DFT results

C11H20Cl3GaN2 (P-1, #2) by r2SCAN+rVV10 → atomic volume 9.9 Å³/atom
TiRuIr2 (P4/mmm, #123) by r2SCAN → atomic volume 14.2 Å³/atom
MgAu6Zn6 (P6/mmm, #191) by r2SCAN → atomic volume 16.2 Å³/atom
Ca3Al4Si2 (P-62m, #189) by r2SCAN → atomic volume 20.9 Å³/atom
Li3LaY2Te6 (C2/m, #12) by r2SCAN+rVV10 → atomic volume 29.4 Å³/atom
Ca5YS6 (C2/m, #12) by r2SCAN → atomic volume 22.6 Å³/atom
Pt13Cu3 (Amm2, #38) by r2SCAN → atomic volume 14.7 Å³/atom
Au8Ga2Ge (C2/m, #12) by r2SCAN → atomic volume 18.1 Å³/atom
Pb2CuO2Cl2 (I4/mmm, #139) by r2SCAN+rVV10 → atomic volume 17.9 Å³/atom
Zn4(C2O4)(PO4)2·2H2O (P2_1/c, #14) by r2SCAN+rVV10 → atomic volume 9.9 Å³/atom [experimental value: volume 10.17 Å³/atom (293 K, diffraction)]
Sc2Mg2PtAuZn2 (P-4m2, #115) by r2SCAN → atomic volume 17.4 Å³/atom
silver(II) sulfate (P-1, #2) by r2SCAN → atomic volume 13.7 Å³/atom
Ag6GaAl5 (C2/m, #12) by r2SCAN → atomic volume 16.5 Å³/atom
AsS (Pbcn) by r2SCAN+rVV10 → atomic volume 22.3 Å³/atom [experimental value: AsS (P21/c): volume 25.06 Å³/atom (diffraction)]
Ba2Au4Sn3Sb (P-4m2) by r2SCAN → atomic volume 26.5 Å³/atom
LiNiBO3 (P-1) by r2SCAN+U → atomic volume 9.3 Å³/atom
La2GaBi4 (P-4m2, #115) by r2SCAN+rVV10 → atomic volume 30.9 Å³/atom
Tb10B2Br15 (P-1, #2) by r2SCAN+rVV10 → atomic volume 28.0 Å³/atom [experimental value: volume 28.30 Å³/atom (diffraction)]
C16H14N2O2S (P-1) by r2SCAN+rVV10 → atomic volume 9.6 Å³/atom
Pd6ZnSi (I4/mmm, #139) by r2SCAN → atomic volume 14.2 Å³/atom
La2NHTe (I-4m2, #119) by r2SCAN → atomic volume 22.0 Å³/atom
Ni9Rh2Cu (P4/mmm, #123) by r2SCAN → atomic volume 11.3 Å³/atom
Cs3ScNp2S6 (C2/m, #12) by r2SCAN+rVV10 → atomic volume 28.7 Å³/atom
GaSnO2 (R-3m, #166) by r2SCAN → atomic volume 13.3 Å³/atom